α-Ti2O3 / DFT (PBEsol) / volume per atom: 10.2 Å³/atom [experiment: volume 10.44 Å³/atom (diffraction)]
orthorhombic Pb2Si2CGe3 in Amm2 / PET-OMat-S (machine-learned potential) / frequency of the lowest Γ-point optical mode (negative values denote imaginary frequencies): 15.45 cm⁻¹
In in Fm-3m / DFT (PBEsol) / density of states within about 0.2 eV of the Fermi energy: 0.467 states/eV per atom / average vF: 14.41 10⁵ m/s / elastic modulus C11: 44.58 GPa / elastic modulus C12: 45.63 GPa / elastic modulus C44: 10.13 GPa
tetragonal TiVO4 in I41md / DFT (r2SCAN) (remark: doubtful: it includes the strain energy of another functional's geometry) / E − E(Pmn21 ordering): -0.610 meV/atom
monoclinic In4GaAlN6 in Cm, -2.4% uniaxial strain along [100] / PET-MAD-S 1.6 (machine-learned potential) / volume per atom: 13.7 Å³/atom
HfSn3Se6S2, sheet, +0.75% biaxial strain in its plane / DFT (PBEsol) (remark: doubtful: the gap is so narrow that the bands may be inverted) / harmonic mean of the directional hole effective masses: 0.450 m_0
tetragonal SrLaGaO4 in I4mm, +2% uniaxial strain along [110], other dimensions held / WC / calculated lowest direct bandgap: 3.489 eV
LiP2VSe6 in C2 / HSEsol / highest spin moment of any atom: 1.896 μB
monoclinic GeSSe in C2/m / r²SCAN+rVV10 (remark: doubtful: it includes the strain energy of another functional's geometry) / ΔEf: -0.25 eV atom⁻¹
orthorhombic InAlSb2 in Pmn21, -0.75% biaxial strain in the (100) plane / DFT (PBE) / calculated band gap: 0.27 eV
orthorhombic GeSiO4 in Cmmm, +1.5% biaxial strain in the (001) plane / DFT (LDA) / static εr: 12.9
monoclinic Li5SbO5 in C2/m, +1.5% uniaxial strain along [001] / GLLB-SC / electron effective mass: 0.63 m_0